Ni2SiO4 (space group Fd-3m)
functional: PBE
cell length a: 8.121 Å
observed: a = 8.043 Å (γ (spinel), 296 K, X-ray diffraction)

B2 RuAl (space group Pm-3m)
functional: optB88-vdW
shear modulus (isotropic average): 102 GPa
isotropic Young's modulus: 263 GPa
orientation-averaged Poisson's ratio: 0.286
c$_{11}$: 317 GPa
c$_{12}$: 149 GPa
c$_{13}$: 149 GPa
observed: shear modulus = 106 GPa (polycrystal, experimental column of Table 8), Young's modulus = 271 GPa (polycrystal, experimental column of Table 8), Poisson's ratio = 0.28 (polycrystal, experimental column of Table 8)

monazite neodymium phosphate
functional: rev-vdW-DF2
incompressibility: 122 GPa
observed: bulk modulus = 127 GPa (polycrystal)

defect chalcopyrite zinc gallium selenide
functional: AM05
formation energy from the elements: -0.6 eV atom⁻¹